Compound & Symmetry & System & Functional & Calculated band gap [eV] & experimental value \\
\hline
Sc2O2S & P-3m1 & - & DD-RSH-CAM & 3.93 & - \\
Ta2V3Mo & R-3m, no. 166 & - & DFT (LDA) & 0.00 & - \\
NiRu3Cu8 & P-3m1, no. 164 & - & HSEsol & 0.00 & - \\
Sb2S3 & P21/c & - & rVV10 & 1.28 & Sb2S3 (orthorhombic stibnite, Pnma): band gap = 1.7 eV (single crystal, optical absorption) \\
ordered Mg0.25Zn0.75GeO3 & C2, no. 5 & - & evGW0@PBEsol & 4.71 & - \\
AuIn2 & Fm-3m, no. 225 & +0.5% biaxial strain in the (110) plane & DFT-HSE06 & 0.00 & unstrained AuIn2 (Fm-3m): band gap = 0 eV (a metal, no gap) \\
ordered ZnS0.5Se0.5 & P3m1, no. 156 & +0.5% biaxial strain in the (0001) plane & DFT-HSE06 & 2.68 & - \\
ordered Rb0.5Li0.5O3 & C2/m, no. 12 & - & DFT-HSE06 & 0.00 & - \\
SnSiGe2 & Pmm2 & - & WC & 0.00 & - \\
MoAl & Pm-3m & - & DFT-PBEsol & 0.00 & - \\
wurtzite indium nitride & - & -4.5% biaxial strain in the (10-10) plane, other dimensions held & PBE0 & 1.59 & unstrained InN (P63mc): band gap = 0.7 eV (photoluminescence) \\
ordered Sc0.25Ga0.5Al0.25N & P3m1, no. 156 & -3% biaxial strain in the (0001) plane & DFT-HSE06 & 3.68 & - \\
Cd2Zn4SOTe4 & C2 & - & DD-PBE0 & 0.82 & - \\
In2GaAs3 & I-4m2, no. 119 & - & HSEsol & 0.41 & - \\
silicon carbide & I212121, no. 24 & at 20 GPa & DFT-PBEsol & 0.00 & SiC (4H polytype, P63mc) at ambient pressure: band gap = 3.26 eV \\
MgScCu2Ga2 & P-3m1 & - & DFT-HSE06 & 0.00 & - \\